In5ZnRh2 (0 0 1) surface (#84), 7.1 Å slab by vdW-DF3-opt2 → electron work function 4.3 eV
Y8Si5As (I-4), neutral Si vacancy (site 1 of 2), 28-atom cell by r2SCAN+rVV10 → density of states N(E) averaged over approximately EF ± 0.4 eV 0.687 states/eV per atom
PdTi2N (11-20) surface (#166), 5.9 Å slab by DFT-HSE06 → density of states N(E) averaged over approximately EF ± 0.2 eV 0.532 states/eV per atom
PdRbCsS2 (#44), neutral Li interstitial, 35-atom simulation cell, with respect to the elemental phases by DFT (LDA) (remark: doubtful: it includes the strain energy of another functional's geometry) → defect formation enthalpy ΔHf 0.2 eV
rock-salt yttrium nitride (#225), Te substituting for Y, sublattice concentration 1/16 by DFT-r2SCAN → a 4.897 angstrom, avg. dopant–NN distance (6 neighbors) 2.476 angstrom, volume change per atom 0.102 %
barium sulfate (#62), neutral S vacancy, 48-atom simulation cell, with respect to the elemental phases by optB88-vdW (remark: doubtful: it includes the strain energy of another functional's geometry) → defect formation enthalpy ΔHf 11.8 eV
thorium nitride chloride (#129) by DFT-HSE06 → calculated maximum gap around the Fermi energy 3.696 eV, calculated E_gap (HOMO-LUMO) 3.696 eV; vs experiment: band gap = 3.79 eV (UV-vis diffuse reflectance)
SnScO2 (11-20) surface (#166), 9.6 Å slab by DFT-HSE06 → electron work function 3.4 eV
ordered NbMoS3.5Se0.5 (#156), Cl substituting for S (site 1 of 7), sublattice concentration 1/21 by BEEF-vdW (remark: doubtful: it includes the strain energy of another functional's geometry) → substitution energy E_sub -0.7 eV
NbCoAl5 (P4/mmm), neutral Co-on-Al antisite (11-fold site), 28-atom cell by TM → density of states N(E) averaged over approximately EF ± 0.4 eV 0.442 states/eV per atom
barium hexafluorotitanate (11-20) surface (#166), 3.7 Å slab by HISS+SOC → ionization potential (IP) 11.4 eV
ZnNi4Sc (#216), neutral Zn-on-Ni antisite defect, 24-atom simulation cell by DFT-r2SCAN → density of states N(E) averaged over approximately EF ± 0.4 eV 0.655 states/eV per atom
Ti5TaSb2 (P-4m2), neutral Ta-on-Ti antisite (site 1 of 2), 32-atom cell by mBEEF → density of states N(E) averaged over approximately EF ± 0.4 eV 1.291 states/eV per atom
ordered Sn2.5Si0.5N4 (#6) by PBEsol+D3(BJ) → average volume per atom 15 Å³ per atom
Al5In (1 1 0) surface (#123), 4.2 Å slab by GAM → E_surf 1.5 J m-2
CoFe4Si, thin film exposing the (101) face, slab thickness of about 11 Å, indexed in the ordered cell, Fe atoms nearest the surface replaced with Mn by DFT-PBEsol → magnetic moment 1.8 μB/atom
Ni5Mg3O8 (#166), Cu substituting for Ni (site 1 of 3), sublattice concentration 1/10 by vdW-DF2 (remark: not the ground state; doubtful: it includes the strain energy of another functional's geometry) → substitution energy E_sub 0.0 eV
SrI2 (Pbca), Te substituting for I (3-fold site), 1 in 16 by DFT-PBEsol (remark: doubtful: two programs disagree under PBEsol) → largest atomic spin magnetic moment 0.626 μ_B
LiH2N, Ni substituting for Li in a sheet, doped with 25% nickel by v2-sregTM → conduction band minimum below the vacuum level 3.2 eV
InLaO (1 0 0) surface (#129), 6.1 Å slab by HISS+SOC (remark: doubtful) → density of states N(E) averaged over approximately EF ± 0.2 eV 0.350 states/eV per atom
Hg2SiTe4 (I-42m) by DFT-HSE06 → calculated energy band gap 1.4 eV
MnAu2Ga (Fm-3m), (110) surface, 8.9 Å film by WC → magnetic moment 1.1 μB/atom
ordered ZnSn0.5Si0.5As2 (1 0 0) surface (#121), 8.5 Å slab by DFT-HSE06 → ionization potential (IP) 5.3 eV
WSiO4 (I-4m2) by DFT-r2SCAN (remark: doubtful: the cell and its end members may not have kept one structure) → enthalpy of mixing ΔH_mix from the I41/amd end members WO2 and SiO2 257.5 meV/atom